DFT results

Compound; Space group; Theory; Volume [Å³ per atom]; lab value
NdMg₃; R3̄m; DFT (PBE); 27; NdMg3 (Fm-3m): volume = 25.23 Å³/atom (diffraction)
Sr2Sc6O3; I4/mmm; DFT (r2SCAN); 20; -
ThHO; F4̄3m; DFT (PBE); 14; -
HoAu₃; P6₃/mmc; DFT (r2SCAN); 20; HoAu3 (Pmmn): volume = 19.13 Å³/atom (diffraction)